Formula; Symmetry; System; Method; Remark; Result; experimental value
CuHg2InSe4; Cm; (010) surface, 4.2 Å film; PBEsol+D3; -; ionization potential (IP) 5.1 eV; -
Pd-Ag compound Pd5Ag3; Fmmm, #69; (110) slab, 11.4 Å film; TM; -; WF 5.0 eV; -
Fr3K2AgP2 (francium potassium silver phosphide); R-3m, #166; -; DFT-PBEsol; -; mean atomic volume 35 Å^3/atom; -
Pd5SnTe2 (palladium tin telluride); Fmmm, #69; -; r2SCAN+D3(BJ); -; "a-axis length 5.674 Å; cell parameter along the b axis 5.675 Å; unit cell dimension c 19.56 Å; mass density 9.553 g cm⁻³; mean NN distance 2.685 Å; average distance from Te to its 4 nearest neighbors 2.641 Å"; -
TaRuRhGa; I-4m2; Zn substituting for Ga, 1 in 8; BEEF-vdW; doubtful: it includes the strain energy of another functional's geometry; energy of substitution 0.3 eV; -
U2N2Te; I4/mmm; (101) surface, 7.3 Å film; HISS; -; total magnetic moment per atom 0.8 μB per atom; -
TaWN (tantalum tungsten nitride); P4/nmm, #129; (100) slab, 4.6 Å film; rev-vdW-DF2; -; WF 4.3 eV; -
Ag4CuIn; P4/mmm; -; DFT (LDA); -; calculated band-gap energy 0.0 eV; -
SbTeBr; P3m1, #156; As_Te center, 1 in 9; r2SCAN+D3(BJ); doubtful; energy of substitution 0.9 eV; -
Co-Ga-Al compound Co3Ga2Al2; R-3m, #166; -; DFT-PBEsol; -; "DOS near E_F (about ±0.2 eV) 0.704 states/eV per atom; polycrystalline shear modulus in the Voigt-Reuss-Hill approximation 75.67 GPa; Hill-averaged Young's modulus 196.2 GPa; C11 290.7 GPa; C12 109.2 GPa; C13 86.16 GPa"; -
Cu3PS4; I-42m; Si substituting for P, 1 in 4; DFT-r2SCAN; -; energy of substitution -1.3 eV; -
Pt-Au-Sn compound Pt6AuSn; P4/mmm, #123; neutral V_Pt center (next to 2 Au, 8 Pt and 2 Sn), 32-atom cell, from the pure elements; DFT-PBEsol; -; ΔE_f 0.8 eV; -
Sn5S6 (tin sulfide); C2/m, #12; (010) slab, 5.6 Å film; BEEF-vdW; -; WF 5.1 eV; -
MgBeSi2As4; I-4, #82; neutral V_Si center (site 2 of 2), 64-atom cell; optB88-vdW; -; "cell spin magnetic moment 0.001 μB; max. atomic spin moment m_s 0.000 μB"; -
ordered W0.5Mo0.5GeSi (110); P4/mmm, #123; 6.9 Å film; DFT-r2SCAN; -; WF 4.3 eV; -
Rh2B (rhodium boride); -; (001) thin film, about 8 Å thick, with Pd for the outermost Rh; DFT-HSE06; -; WF 4.8 eV; -
Y6Al2O (yttrium aluminum oxide); Fm-3m, #225; -; DFT-PBEsol; -; formation energy from the elements -0.9 eV per atom; -
Ba2VS4 (barium vanadium sulfide); I4/mmm, #139; (100) slab, 11.5 Å film; DFT-PBEsol; -; surface energy σ 0.5 J m⁻²; -
titanium orthosilicate; I41md, #109; -; DFT-r2SCAN; doubtful: the cell and its end members may not have kept one structure; mixing energy relative to TiO2 and SiO2 in the P42/mnm structure 86.30 meV/atom; -
NbPd3; P63/mmc; -; DFT-HSE06; -; "DOS near E_F (about ±0.4 eV) 0.393 states/eV per atom; polycrystalline shear modulus in the Voigt-Reuss-Hill approximation 92.02 GPa; Hill-averaged Young's modulus 241.7 GPa; C11 377.2 GPa; C12 152.3 GPa; C13 130.1 GPa"; -
YSc4In3N8 (yttrium scandium indium nitride); P2/m, #10; neutral V_In center (site 2 of 2), 32-atom cell; DFT-r2SCAN; doubtful: the moment doesn't fit the electron count, so bands are partly filled on this k-mesh; "cell spin magnetic moment 2.202 μB; max. atomic spin moment m_s 0.323 μB"; -
double perovskite Ba2MgMoO6; -; Ca_Mg center, 1 in 4; BLYP; doubtful: it includes the strain energy of another functional's geometry; energy of substitution -0.5 eV; -
Ca2ScPt4Si3; C222; neutral Si vacancy (5-fold site), 30-atom cell, from the pure elements; DFT-PBEsol; -; ΔE_f 2.3 eV; -
monoclinic Gd2O3; C2/m; Ce substituting for Gd (site 2 of 3), 1 in 12; DFT-HSE06; -; "calculated largest energy gap near the Fermi level 2.949 eV; calculated energy separation between the highest filled and lowest empty states 2.131 eV; cell spin magnetic moment 78 μB; max. atomic spin moment m_s 6.849 μB"; Gd2O3 (C2/m): optical gap = 5.1 eV (roughly, at an unstated temperature, by electron energy-loss spectroscopy, on a thinned polycrystal)